Simulation summary

Compound & Space group & System & Theory & Remark & Result & lab value \\
\hline
ordered W$_{0.25}$Mo$_{0.75}$C & P6$_3$/mmc & (0001) biaxial strain, ε = +1.2% & LDA & - & average volume per atom 10.4 Å3/atom & - \\
Hf$_2$N$_4$TiV & P2/m & - & PBE & - & E$_{form}$ -1.54 eV atom⁻¹ & - \\
CoGe$_2$MnMo$_2$ & P3m1 & - & SevenNet-l3i5 (machine-learned potential) & - & E$_{form}$ -0.10 eV atom⁻¹ & - \\
NaBiSe2 & R-3m & - & PBE & - & average volume per atom 27.6 Å3/atom & - \\
zinc-blende GaAs & F-43m & +1.5% biaxial strain in the (110) plane & LDA & without LO-TO splitting & highest optical phonon frequency at Γ 268 1/cm & unstrained GaAs (F-43m): highest zone-centre phonon = 267.5 cm⁻¹ (zone-centre TO phonon) \\
cubic strontium hafnium oxide & - & - & PET-OMAD-S (machine-learned potential) & - & bulk modulus K 168 GPa & - \\
P$_4$TlY$_3$Zn & P$\bar{4}$3m & external pressure of 2 GPa & r²SCAN & - & computed direct gap E$_g$,dir 1.967 eV & - \\
ordered YTa$_{0.5}$Nb$_{0.5}$O$_4$ & P2 & external pressure of 4 GPa & PBEsol & - & average volume per atom 11.8 Å3/atom & - \\
Co$_3$FeMnNi$_3$ & P$\bar{4}$m2 & (001) biaxial strain, ε = -1% & PBE & - & DOS within ~0.2 eV of E$_F$ 1.098 states/eV per atom; spin polarization near E$_F$ -26.12 %; maximum local spin moment 2.877 Bohr magnetons; strain energy E$_s$ 1.437 meV per atom; average in-plane stress (σ$_{xx}$ + σ$_{yy}$)/2 (tensile > 0) -2.220 GPa & - \\
ordered InTa$_{0.5}$Nb$_{0.5}$P$_2$Br$_2$ & - & two-dimensional crystal & HSE06@PBE & doubtful & ionization potential 6.08 eV & - \\
ordered NiGe$_{0.375}$Si$_{0.625}$ & Pm & (001) biaxial strain, ε = -1.5% & PBEsol & - & average volume per atom 12.1 Å3/atom & - \\
CoFeNiPt & Pmmm & (001) biaxial strain, ε = +1% & PBE & - & magnetization M 1.43 μ_B/atom & unstrained CoFeNiPt (alloy, Fm-3m): saturation moment per atom = 1.452 μB (50 K, isothermal magnetization) \\